Calculated properties

C$_{7}$H$_{5}$NO$_{5}$ (space group P$\bar{1}$, triclinic) by HSE06+D3(BJ) => computed band gap 3.51 eV
Sn2Ge3Se5 (space group Immm), +1.5% biaxial strain in the (001) plane by PBEsol => computed band gap 0.00 eV; vs experimental value: Sn0.40Ge0.60Se (Pnma): band gap = 1.05 eV (nanostructure, diffuse reflectance)
Mn$_{3}$O (space group P6$_{3}$22, hexagonal), using the Mn$_{3}$N cell parameters by PBEsol+DMFT => computed band gap 0.00 eV
C$_{13}$H$_{6}$F$_{4}$O$_{4}$Se (space group P2$_{1}$2$_{1}$2$_{1}$, orthorhombic) by HSE06+D3(BJ) => computed band gap 3.62 eV
SrMg$_{2}$Cd$_{6}$ (space group Immm, orthorhombic) by HSE03 => computed band gap 0.00 eV
CsBe$_{4}$As$_{3}$ (space group P4/mmm, tetragonal), using the CsBe$_{4}$P$_{3}$ cell parameters by r2SCAN => computed band gap 0.61 eV
SnBr2 (space group Pnma), +3% uniaxial strain along [001] by evGW@r²SCAN => computed band gap 3.79 eV; vs experimental value: unstrained SnBr2 (Pnma): band gap = 3.4 eV (powder, 300 K, diffuse reflectance)
MgBeSnPbP$_{4}$ (space group I$\bar{4}$, tetragonal) by HSE06 => computed band gap 1.31 eV